Task: estimate the PBE+D3(BJ) result for AlBSb2 (P-3m1).
Answer: cell volume per atom 22 Å^3/atom

Task: estimate the GGA-PBE result for the tungsten sulfide WS3 (Pm-3m, #221).
Answer: formation energy from the elements 0.0 eV atom⁻¹

Task: estimate the GGA-PBEsol result for ordered Ta0.5Nb0.5Si (R-3m, #166) (at 5 GPa).
Answer: mean density of states in a window of roughly ±0.2 eV centred on E_F 0.624 states/eV per atom

Q: What does revPBE give for HfSn2SiO8 (Cmmm)?
A: The CBM effective mass is 0.30 mₑ.

Task: estimate the GGA-PBE result for the cobalt nickel tin sulfide Co2NiSn2S2 (C2/m, #12) (-1.5% biaxial strain in the (001) plane).
Answer: unit-cell parameter a 9.172 angstrom, b-axis length 5.386 angstrom, c-axis lattice parameter 5.447 angstrom, theoretical density 7.149 g/cm³, mean NN distance 2.314 angstrom and shortest Co–neighbor distance in the first coordination shell 2.172 angstrom

Task: estimate the PBE+D3(BJ) result for ordered CdS0.75Se0.25 (Cm, #8) (at 2 GPa).
Answer: calculated direct gap E_g,dir 1.029 eV

Q: What does HSE06@PBE give for zinc-blende SiGe (F-43m)?
A: The calculated direct gap E_g,dir is 2.771 eV.

Task: estimate the GGA-PBEsol result for DyHf2Zr (Pmm2) (+4.5% shear strain between [010] and [100]).
Answer: net spin moment 1.2 μ_B/atom

Q: What does PET-OMAD-S (machine-learned potential) give for the gallium aluminum phosphide Ga2AlP3 (P3m1, #156) (+1% uniaxial strain along [0001])?
A: The cell volume per atom is 20 Å^3/atom.

Q: What does GGA-PBE give for Ge3Si3N8 (P-6) (+1% biaxial strain in the (0001) plane)?
A: The lowest optical-branch frequency at the BZ center (negative for an imaginary mode) is 137.6 cm^-1, the average high-frequency dielectric constant is 4.736, the long-wavelength refractive index n_∞ averaged over polarisation directions is 2.176 and the birefringence Δn (n_e − n_o) is 0.004.

Q: What does PET-MAD-S 1.6 (machine-learned potential) give for HfZr2TiN4 (Pmm2)?
A: The cell volume per atom is 11 Å^3/atom.

Q: What does revPBE give for Pb2TiSnO6 (I4mm)?
A: The calculated electronic band gap is 2.5 eV.

Q: What does HSEsol give for a sheet of WMoSe4 (+2.25% uniaxial strain in its plane, at right angles to a shortest lattice vector, other dimensions held)?
A: The EA is 3.9 eV.

Q: What does GGA-PBEsol give for intermetallic Ti3TaCo8 (R3m, #160)?
A: The theoretical density is 9.334 g/cm³, the mean NN distance is 2.439 angstrom, the unit-cell parameter a is 4.644 angstrom, the c-axis lattice parameter is 22.75 angstrom and the average Ta-site bond length (16 nearest neighbors) is 2.760 angstrom.

Q: What does LDA give for the vanadium niobium oxide VNbO4 (Pmma, #51) (+3% uniaxial strain along [010])?
A: The mean density of states in a window of roughly ±0.4 eV centred on E_F is 0.454 states/eV per atom, the spin polarization near E_F is 41.17 % and the maximum local spin moment is 1.388 μB.

Task: estimate the MACE-MPA-0 (machine-learned potential) result for PdCuAuSn (Pmm2) (-3.6% biaxial strain in the (100) plane).
Answer: cell volume per atom 16 Å^3/atom

Q: What does GGA-PBE give for the hafnium zirconium titanium nitride Hf3ZrTi2N6 (Pm, #6) (+0.75% biaxial strain in the (001) plane)?
A: The cell volume per atom is 11 Å^3/atom.

Q: What does GGA-PBE give for the indium gallium nitride InGa2N3 (P63mc, #186)?
A: The stiffness matrix element C33 is 309.6 GPa, the stiffness matrix element C44 is 65.54 GPa, the VRH Poisson's ratio is 0.274, the empirical Vickers hardness estimate is 11.86 GPa, the polycrystalline longitudinal sound velocity is 6.367 km s⁻¹ and the speed of sound (shear waves, polycrystal) is 3.552 km s⁻¹.

Q: What does GW (G0W0@PBE) give for Ga2CS (R3m, #160) (+2% uniaxial strain along [0001])?
A: The calculated direct gap E_g,dir is 1.904 eV.

Q: What does GGA-PBEsol give for the cadmium tungsten molybdenum oxide Cd2WMoO8 (P2, #3) (-1.2% uniaxial strain along [001])?
A: The longest center-to-vertex distance in the Mo coordination polyhedron is 1.900 angstrom and the mean ε_trans is 0.455 %.

Q: What does GGA-PBE give for Sn3Ge4C (P3m1, #156) (-0.75% biaxial strain in the (10-10) plane) (remark: doubtful)?
A: The mean density of states in a window of roughly ±0.2 eV centred on E_F is 0.120 states/eV per atom.

Q: What does GGA-PBEsol give for rock-salt SnP (Fm-3m)?
A: The cell volume per atom is 21 Å^3/atom.

Experimentally, BiAsO4 (P21/c) has a volume of 13.35 Å³/atom (diffraction).
Task: estimate the GGA-PBEsol result for BiAsO4 (Cmmm, #65).
Answer: cell volume per atom 13 Å^3/atom

Task: estimate the GGA-PBE result for ordered AlAs0.75Sb0.25 (R3m, #160) (+1% biaxial strain in the (0001) plane).
Answer: lattice strain Δd/d_0 of the (0001) planes -0.482 %

Q: What does rigid-ion Morse (force field) give for Ba3ZrSn2O9 (P4/mmm) (at 2 GPa)?
A: The cell volume per atom is 14 Å^3/atom.

Q: What does PBE+D3(BJ) give for the sodium barium tin oxide Na2BaSnO4 (P-6m2, #187) (on the lattice of Na2PbSnO4)?
A: The mean density of states in a window of roughly ±0.2 eV centred on E_F is 0.114 states/eV per atom.

Task: estimate the SevenNet-l3i5 (machine-learned potential) result for the gold aluminum oxide AuAlO3 (C2/c, #15).
Answer: formation energy from the elements -1.3 eV atom⁻¹

Task: estimate the GW (G0W0@PBE) result for GaAl2PAs2 (P3m1, #156).
Answer: calculated direct gap E_g,dir 1.873 eV

In the lab, GaP (P63mc) shows a band gap of 2.19 eV (nanostructure, film, 10 K, photoluminescence excitation).
Task: estimate the GW (G0W0@PBEsol) result for wurtzite GaP (P63mc, #186) (+1% biaxial strain in the (10-10) plane).
Answer: calculated electronic band gap 1.9 eV

Q: What does PBEsol+D3(BJ) give for GeSi2O6 (C222, #21) (+0.8% biaxial strain in the (010) plane) (remark: doubtful)?
A: The hole eff. mass (directional harmonic avg.) is 2.712 mₑ.

Task: estimate the r²SCAN result for α-AlH3 (+2% uniaxial strain along [0001], other dimensions held) (remark: without LO-TO splitting).
Answer: maximum zone-center phonon frequency (no LO-TO splitting) 2037 cm^-1

Q: What does PET-OMAD-S (machine-learned potential) give for the barium hafnium lead oxide Ba2HfPbO6 (P4/mmm, #123) (+1.5% biaxial strain in the (001) plane)?
A: The cell volume per atom is 15 Å^3/atom.